Simulation summary

PdTl2Cl4 (No. 123) / r2SCAN+rVV10 / average volume per atom: 29.6 Å³ per atom [experiment: volume = 31.39 Å³/atom (diffraction)]
CuLaBaTe3 (No. 63) / DFT-PBE / average volume per atom: 34.0 Å³ per atom [experiment: CuLaBaTe3 (Pnma): volume = 32.60 Å³/atom (diffraction)]
Ag4K2S3 (No. 12) / DFT (r2SCAN) / average volume per atom: 22.9 Å³ per atom [experiment: volume = 22.82 Å³/atom (diffraction)]
ZrTaOsIr (Cmcm) / DFT-PBE / average volume per atom: 17.5 Å³ per atom
Cd2AgTlSe4 (No. 31) / r2SCAN+rVV10 / average volume per atom: 28.6 Å³ per atom
PtHg2I6 (No. 2) / optB86b-vdW / average volume per atom: 36.6 Å³ per atom
AuNa2As (No. 63) / DFT (r2SCAN) / average volume per atom: 22.4 Å³ per atom
SnAg2Te2 (No. 164) / r2SCAN+rVV10 / average volume per atom: 27.1 Å³ per atom
SnCoF8 (No. 2) / r2SCAN+U / average volume per atom: 13.3 Å³ per atom
WLi3O3F3 (No. 12) / r2SCAN+rVV10 / average volume per atom: 9.6 Å³ per atom
MoTa3S2 (No. 99) / r2SCAN+rVV10 / average volume per atom: 16.7 Å³ per atom
RuNiMnSi (No. 216) / DFT (r2SCAN) / average volume per atom: 12.3 Å³ per atom